First-principles data

When zinc sulfide (ZnS) [P3m1] is calculated with LC-ωPBE, the calculated band-gap energy is 8.4 eV. As measured, ZnS (β, zincblende, F-43m) has a band gap of 3.84 eV.
When Zr$_{2}$PbGeS$_{6}$Se$_{2}$ [Cm] (pressurized to 3 GPa) is calculated with r2SCAN+D3(BJ), the largest Ge–ligand distance in the first coordination shell is 2.479 Å and the ΔV/V is -8.493 %.
When AlBAs$_{2}$ [R3m] is calculated with TPSS, the V/N is 19 Å3/atom.
We ran EV93 on Cs$_{5}$CuAs$_{2}$ [R$\bar{3}$m] and found that its mean high-frequency relative permittivity is 6.893 and its static refractive index n(0) averaged over directions is 2.626.
We ran GGA-PBEsol on In$_{5}$AlP$_{6}$ [R3] (remark: without LO-TO splitting) and found that its maximum zone-center phonon frequency (no LO-TO splitting) is 398 1/cm.
We ran r²SCAN on B2 rhodium aluminide ((111) biaxial strain, ε = +1%) and found that its V/N is 13 Å3/atom.
When α-PbO [P4/nmm] (+1.5% biaxial strain in the (110) plane) is calculated with r2SCAN+rVV10, the V/N is 20 Å3/atom. Experiment gives unstrained PbO (P4/nmm) a volume of 19.63 Å³/atom (78 K, diffraction).
When BaMg$_{2}$O$_{3}$ [Immm] (pressurized to 8 GPa) is calculated with r²SCAN (remark: without LO-TO splitting), the maximum zone-center phonon frequency (no LO-TO splitting) is 586 1/cm.
When Cs$_{2}$SnCl$_{4}$Br$_{2}$ [I4/mmm] is calculated with PET-MAD-S 1.6 (machine-learned potential), the VRH shear modulus G is 6.17 GPa, the Hill-averaged Young's modulus is 15.70 GPa, the elastic stiffness c11 is 20.70 GPa, the elastic stiffness c12 is 5.25 GPa, the elastic stiffness c13 is 9.05 GPa and the elastic stiffness c33 is 15.82 GPa.
We ran HSE on LaCuZnAl$_{2}$ [I$\bar{4}$m2] and found that its ΔE$_{f}$ is -0.4 eV per atom.
When MgHgZn2Te2Se2 [C2] is calculated with AM05, the V/N is 29 Å3/atom.
We ran r²SCAN on IrNiCu [I4mm] (lattice fixed to that of CoNiCu) (remark: without LO-TO splitting) and found that its maximum zone-center phonon frequency (no LO-TO splitting) is 321 1/cm.
When NbIr$_{3}$ [P6$_{3}$/mmc] is calculated with mBEEF, the V/N is 14 Å3/atom. When NbIr3 (Pm-3m) is measured, the volume is 14.75 Å³/atom (diffraction).
We ran LDA (VWN)+SOC on Y$_{2}$NiMg [P4/mmm] and found that its mean density of states in a window of roughly ±0.2 eV centred on E$_{F}$ is 0.728 states/eV per atom.
When Zr$_{2}$CrMnFe$_{2}$ [C2/m] is calculated with SevenNet-0 (machine-learned potential), the bulk modulus B$_{0}$ is 133 GPa.
When KScC₂O₆ [R3̄, #148] is calculated with HSE, the calculated E$_{g}$^dir is 5.825 eV.